{"formula": "rhombohedral As1 In1 N1 Sb1", "sg": "R3m, #160", "case": "at the lattice parameters of InGaNAs", "xc": "TASK", "density of states within about 0.2 eV of the Fermi level [states/eV per atom]": 0.302}
{"formula": "orthorhombic Ca2 Ni2 Rh1", "sg": "Immm, #71", "xc": "PET-OMat-S (machine-learned potential)", "bulk modulus [GPa]": 77}
{"formula": "trigonal N4 Ti1 V2 W1", "sg": "P3m1, #156", "case": "at the lattice parameters of TiTa2WN4", "xc": "r²SCAN", "remark": "doubtful", "phonon-limited resistivity at 300 K [μΩ cm]": 69.9}
{"formula": "tetragonal Cu1 Eu1 Ge3", "sg": "I4mm, #107", "xc": "vdW-DF2", "net moment [μB/atom]": 1.38}
{"formula": "rhombohedral Pt1 Rh1", "sg": "R-3m, #166", "xc": "GGA-PBEsol", "volume [Å³/atom]": 14.3}
{"formula": "rhombohedral F6 In1 La1", "sg": "R-3, #148", "xc": "r²SCAN", "mean electron mass [m_e]": 0.78}
{"formula": "tetragonal Ag3 P1 Y1", "sg": "P4mm, #99", "xc": "HSE", "density of states within about 0.2 eV of the Fermi level [states/eV per atom]": 0.326}
{"formula": "Sn2Ge2S3Se", "sg": "Cm", "case": "-2% biaxial strain in the (001) plane", "xc": "GGA-PBEsol", "energy relative to the unstrained cell [meV/atom]": 4.378, "mean in-plane stress, positive in tension [GPa]": -1.464}
{"formula": "rhombohedral potassium azide", "sg": "R-3m, #166", "case": "+2.25% shear deformation between [1-100] and [11-20]", "measured": "unstrained KN3 (I4/mcm): highest zone-centre phonon 2002 cm⁻¹ (infrared)", "xc": "GGA-PBEsol", "remark": "without LO-TO splitting", "top optical phonon [cm-1]": 2135}
{"formula": "Mg2CdO3", "sg": "P-6m2", "case": "on the lattice of Mg2ZnO3", "xc": "M11", "calculated band gap [eV]": 8.50}
{"formula": "monoclinic GeAs", "sg": "C2/m", "xc": "MACE-MPA-0+D3(BJ) (machine-learned potential)", "volume [Å³/atom]": 23.2}
{"formula": "hexagonal scandium monoantimonide", "sg": "P63/mmc, #194", "case": "at 0.5 gigapascals", "xc": "GGA-PBEsol", "phonon-limited resistivity at 300 K [μΩ cm]": 17.5}
{"formula": "SnGe3", "sg": "R3m", "xc": "TPSS", "density of states within about 0.2 eV of the Fermi level [states/eV per atom]": 0.058}
{"formula": "tetragonal ordered Hf1.5Zr0.5Sn", "sg": "P-4m2, #115", "case": "-1.5% biaxial strain parallel to (001), zero out-of-plane strain", "xc": "GGA-PBEsol", "remark": "without LO-TO splitting", "top optical phonon [cm-1]": 238}
{"formula": "rhombohedral Mg1 O6 W1 Zn2", "sg": "R3, #146", "xc": "r²SCAN", "hole mass (harmonic mean over directions) [m_e]": 1.856, "shear modulus (Hill average) [GPa]": 77.32, "Young's modulus (Hill average) [GPa]": 199.2, "elastic constant C11 [GPa]": 281.7, "elastic constant C12 [GPa]": 120.4}
{"formula": "Sr4Pd4Sb3As", "sg": "Imm2", "xc": "optB88-vdW", "calculated band gap [eV]": 0.00}
{"formula": "monoclinic Ag2 O4 Si1 Zn1", "sg": "Pc, #7", "case": "+3% (001) biaxial strain", "xc": "PET-MAD-S 1.6 (machine-learned potential)", "energy relative to the unstrained cell [meV/atom]": 7.399, "mean in-plane stress, positive in tension [GPa]": 3.059}
{"formula": "rhombohedral manganese fluorotitanate", "sg": "R-3, #148", "xc": "GGA-PBEsol", "lowest optical phonon at the zone centre (negative if imaginary) [cm⁻¹]": 57.20}
{"formula": "CaRhCl6", "sg": "R-3m", "xc": "r²SCAN", "volume [Å³/atom]": 30.8}
{"formula": "Hf3TaN4", "sg": "Pmm2", "case": "+2.25% uniaxial strain along [100]", "xc": "MACE-MPA-0 (machine-learned potential)", "volume [Å³/atom]": 11.5}
{"formula": "AgHg2I5", "sg": "P1", "xc": "HSE", "calculated band gap [eV]": 2.48}
{"formula": "trigonal C1 Ga1 Ta1 Ti1", "sg": "P-3m1, #164", "case": "+3% (0001) biaxial strain", "xc": "GAM", "density of states within about 0.2 eV of the Fermi level [states/eV per atom]": 0.307, "energy relative to the unstrained cell [meV/atom]": 26.02, "mean in-plane stress, positive in tension [GPa]": 9.939}
{"formula": "CdHg2In3Sb3O3", "sg": "Cm", "xc": "GGA-PBEsol", "remark": "without LO-TO splitting", "top optical phonon [cm-1]": 580}
{"formula": "rhombohedral ordered In0.6Al0.4P0.8Sb0.2", "sg": "R3m, #160", "xc": "PET-OMAD-S (machine-learned potential)", "volume [Å³/atom]": 24.8}